ordered CdSe₀.₅Te₀.₅ (space group P4̄m2, #115), -0.8% isotropic strain within the (001) plane / HSE06@PBE / calculated direct band gap 1.199 eV
zirconium oxysulfide (ZrOS) (space group P3m1, #156) / r2SCAN / calculated direct band gap 2.484 eV
KLaTi₂O₆ (space group I4̄2m, #121), +1.6% isotropic strain within the (001) plane / PBE / calculated direct band gap 1.809 eV
Cs2YAuCl6 (space group Fm-3m) / PBE0@PBE / calculated direct band gap 4.645 eV
scandium tantalate (ScTaO₄) (space group I4̄m2, #119), ε_[100] = -3%, uniaxial / GLLB-SC / calculated direct band gap 5.511 eV
TaVO₅ (space group P2/m, #10) / HSE06 / calculated direct band gap 2.198 eV
Mg3ZnO4 (space group P4/mmm) / HSE06@PBE / calculated direct band gap 4.950 eV
PbCdSeTe (space group R3m, #160), -1.5% isotropic strain within the (0001) plane / RPBE / calculated direct band gap 0.895 eV
ScAlN2 (space group P-3m1) / PBE0 / calculated direct band gap 3.221 eV
BiSbO4 (space group Cmmm), +2.4% uniaxial strain along [001], other dimensions held / HSE06@PBE / calculated direct band gap 3.092 eV
KMgScN2 (space group P-4m2), +1.6% uniaxial strain along [001] / PBE0+D3(BJ)-ATM / calculated direct band gap 4.129 eV
Sn3MgO4 (space group Amm2), +1.6% biaxial strain in the (001) plane / PBE0@PBE / calculated direct band gap 3.570 eV
Ge₆STe₅ (space group P1, #1), +0.5% isotropic strain within the (001) plane / HSE06@PBE / calculated direct band gap 0.854 eV
cubic PbTiO3 (space group Pm-3m), started as Pm-3m / HSEsol / calculated direct band gap 2.665 eV
Al2AsSb (space group P-4m2) / HSE06 / calculated direct band gap 1.426 eV
M-type lutetium tantalate / HSE06@PBE / calculated direct band gap 6.098 eV
Mg₄As₂O₉ (space group P3̄c1, #165), P3̄c1-ordered, unlike-pair fraction 67% / r2SCAN / calculated direct band gap 2.052 eV
Ba2Si (space group Fm-3m) / PBE (remark: doubtful: the gap is so narrow that the bands may be crossed or inverted) / calculated direct band gap 0.041 eV
WSSe (space group P6̄m2, #187) / GW (G0W0@PBE) / calculated direct band gap 1.425 eV [expt.: WSSe (alloy, P63/mmc): optical gap 1.77 eV (1 layer, micro-photoluminescence peak)]
SnZn₃Zr₄O₁₂ (space group Im3̄, #204), constrained to the SnZn₃Ti₄O₁₂ lattice / mBJ / calculated direct band gap 3.703 eV
TaPO5 (space group C2/c), -2.4% biaxial strain in the (100) plane / HSE06@PBE / calculated direct band gap 5.652 eV
ordered Ge₀.₇Si₀.₃ (space group R3m, #160) / HSEsol / calculated direct band gap 1.069 eV
ordered Ge₀.₉Si₀.₁ (space group I4̄m2, #119), [001]–[110] shear strain: +2.25% / HSE06 (remark: doubtful: the step to a band edge, which was taken from another method's bands, may not hold here) / calculated direct band gap 0.866 eV
Pb2SSe (space group R-3m) / LDA / calculated direct band gap 0.344 eV [expt.: PbS0.5Se0.5 (alloy, Fm-3m): band gap 0.33 eV (300 K)]
AgHZnP2O7 (space group P-1) / HSE06@PBE / calculated direct band gap 4.571 eV
K₂NaSbCl₆ (space group Fm3̄m, #225) / RPBE / calculated direct band gap 3.238 eV
ScInGaAlO₆ (space group R3, #146), +3% (0001) biaxial strain, out-of-plane dimension fixed / PBE / calculated direct band gap 2.595 eV
ordered Sn₀.₇₅Ge₀.₂₅O₂ (space group C2/m, #12), under uniaxial strain of -4.5% in the [100] direction, other dimensions fixed / HSE06@PBE / calculated direct band gap 2.795 eV
Ag₂BiO₃ (space group Pc, #7), [100]–[010] shear strain: +1.12% / HSE03 / calculated direct band gap 1.443 eV [expt.: Ag2BiO3 (Pnn2): optical gap 1.25 eV (roughly, at an unstated temperature, by spectroscopic ellipsometry, on a polycrystal)]
anatase-type SnO2 (space group I41/amd) / PBE / calculated direct band gap 1.342 eV [expt.: SnO2 (rutile, P42/mnm): band gap 3.8 eV (powder, UV-vis-NIR diffuse reflectance)]
AgGaSeTe (space group Cc, #9), +2.4% isotropic strain within the (001) plane / PBE / calculated direct band gap 0.270 eV
Sc₃Zn₂InO₈ (space group Cm, #8), +0.5% isotropic strain within the (010) plane / PBE / calculated direct band gap 2.210 eV